Simulation summary

Compound & Symmetry & System & Method & Remark & Result & measured \\
\hline
CuAl₂PSe₂ & No. 119 & - & SevenNet-0 (machine-learned potential) & - & lowest zone-centre optic mode frequency (negative when imaginary) 64.88 cm⁻¹ & - \\
Mn2Co3Al & Cmmm & +1% uniaxial strain along [001], other dimensions held & DFT-PBEsol & - & electronic density of states near the Fermi level (within about 0.2 eV) 0.441 states/eV per atom; spin polarization near the Fermi level 88.01 %; highest spin magnetic moment among all atomic sites 2.659 μB; elastic strain energy 1.003 meV per atom; applied uniaxial stress (σ > 0 for tension) 3.023 GPa & - \\
cubic perovskite BaNbO3 & Pm-3m & at 12 GPa & vdW-DF-cx & - & mean atomic volume 12.9 Å³ per atom & BaNbO3 (Pm-3m) at ambient pressure: volume = 13.18 Å³/atom (diffraction) \\
Au₃PSSe₃ & No. 8 & - & hybrid DFT (HSE06) & doubtful: it relaxed to a cell whose proportions differ from the given one's by over 8% & calculated minimum vertical band gap 1.520 eV; hole conductivity effective mass (directional harmonic mean) 0.561 m₀ & - \\
FeBr₃ & No. 148 & at 2 GPa & hybrid DFT (HSE06) & - & calculated minimum vertical band gap 2.285 eV; highest spin magnetic moment among all atomic sites 4.075 μB & FeBr3 (R-3) at ambient pressure: ordered moment = 4.9 μB (single crystal, for Fe, 4.8 K, single-crystal neutron diffraction) \\
Mn₃Fe₂Pd & No. 156 & on the lattice of Mn3Fe2Ni & DFT-PBEsol & - & C13 187.6 GPa; C33 616.7 GPa; C44 130.8 GPa; highest spin magnetic moment among all atomic sites 0.921 μB; Hill-averaged Poisson ratio 0.299; aggregate compressional wave velocity V_P 7.562 km s⁻¹ & - \\
ZrTi3Co2Pb2 & Pm & - & DFT-PBEsol & - & R at 589 nm 53.66 %; refractive index at 589 nm 3.661; refractive index at 193 nm 1.148; extinction coefficient κ (λ = 193 nm) 2.460 & - \\
RhAgP₂O₈ & No. 12 & - & PBEsol+SOC & - & electronic density of states near the Fermi level (within about 0.4 eV) 0.510 states/eV per atom; highest spin magnetic moment among all atomic sites 0.105 μB; highest atom-resolved orbital moment m_L in absolute value 0.035 μB & - \\
C₅H₄O₃ & No. 14 & at 4 GPa & r2SCAN+D4 & - & hole conductivity effective mass (directional harmonic mean) 3.622 m₀ & - \\
SnNb₂O₆ & No. 15 & - & DFT (r2SCAN) & - & smallest first-neighbour distance of niobium 1.838 Å; longest Nb–X distance (X = first-shell neighbor) 2.198 Å & - \\
Cd₂YPt & No. 63 & - & PET-OMat-S (machine-learned potential) & - & lowest zone-centre optic mode frequency (negative when imaginary) 57.10 cm⁻¹ & - \\
KSbTe2 & R3m & - & PBE0 & - & calculated minimum vertical band gap 2.378 eV & - \\
LaTaN₂O & No. 69 & -1.5% biaxial strain in the (001) plane & hybrid DFT (HSE06) & - & calculated band gap E_g 1.68 eV & unstrained LaTaN2O (C2/m): band gap = 1.99 eV (powder, diffuse reflectance) \\
Y₄AlBi₅ & No. 87 & on the lattice of Y4AlSb5 & DFT-PBEsol & - & electronic density of states near the Fermi level (within about 0.2 eV) 0.371 states/eV per atom & - \\
BaHOBr & No. 186 & - & DFT (r2SCAN) & - & bulk modulus 31 GPa & - \\
Zr₂CoGe & No. 11 & - & DFT (r2SCAN) & - & smallest first-neighbour distance of zirconium 2.619 Å; longest Zr–X distance (X = first-shell neighbor) 3.044 Å & - \\